Calculated properties

Calculations on monoclinic Cl2 Hf1 I4 Rb2 (C2/m, no. 12) (+0.5% uniaxial strain parallel to [100]) with mBEEF yield a theoretical E<sub>g</sub>^dir of 2.832 eV.

With r2SCAN+rVV10, we obtain for rhombohedral C1 In2 Sc2 (R-3m, no. 166) a formation energy per atom of -0.6 eV/atom.

With HSE06, we obtain for Sn5GeSi3C3 (Cm) (+1% biaxial strain in the (010) plane) a volume of 21 Å³ per atom.

Calculations on hexagonal Ga1 Mg2 (P6<sub>3</sub>/mmc, no. 194) with TM yield a volume of 20 Å³ per atom. When Ga1 Mg2 (P-62c) is measured, the volume is 20.15 Å³/atom (diffraction).

Calculations on orthorhombic Mg3 Se1 Te2 (Immm, no. 71) with PBEsol+D3(BJ) yield a lowest q = 0 optical phonon frequency ν<sub>opt</sub> (minus sign if imaginary) of 72.38 cm-1.

With PBEsol, we obtain for monoclinic Ag1 Al1 Mn1 Te3 (Cm, no. 8) (remark: not the ground state; doubtful: the gap is so narrow that the bands may be inverted) a m<sub>e</sub>* of 0.53 m_e.

Calculations on Cu2Ga2Se3S (C2) (at 3 GPa) with HSE06 yield a theoretical E<sub>g</sub>^dir of 1.718 eV. Experimentally, CuGaS0.5Se1.5 (alloy, I-42d) at ambient pressure has an optical gap of 1.67 eV (absorption).

With MACE-MPA-0 (machine-learned potential), we obtain for monoclinic Ga1 Ge1 La1 Y1 (C2, no. 5) a volume of 25 Å³ per atom.